Simulation summary

We ran hybrid DFT (HSE06) on a (11$\bar{2}$0)-oriented surface of PdWP$_{2}$ (P6$_{3}$/mmc) (8.5 Å thick) and found that its density of states within about 0.2 eV of the Fermi level is 0.336 states/eV per atom.
When gamma′-Ni$_{3}$Al (Pm$\bar{3}$m) is calculated with PET-OMat-S (machine-learned potential), the shear modulus (Hill average) is 83.92 GPa, the Young's modulus (Hill average) is 218.8 GPa, the elastic constant C11 is 246.1 GPa, the elastic constant C12 is 155.5 GPa, the elastic constant C44 is 126.7 GPa and the Poisson's ratio (Hill average) is 0.304. Experimentally, it has a shear modulus of 77.3 GPa (L1_2), a Young's modulus of 203.1 GPa (cubic L12, ceramic, 300 K), a C11 of 224.3 GPa (cubic L12, single crystal), a C12 of 148.6 GPa (cubic, single crystal), a C44 of 120 GPa (γ') and a Poisson's ratio of 0.308 (γ', polycrystalline average).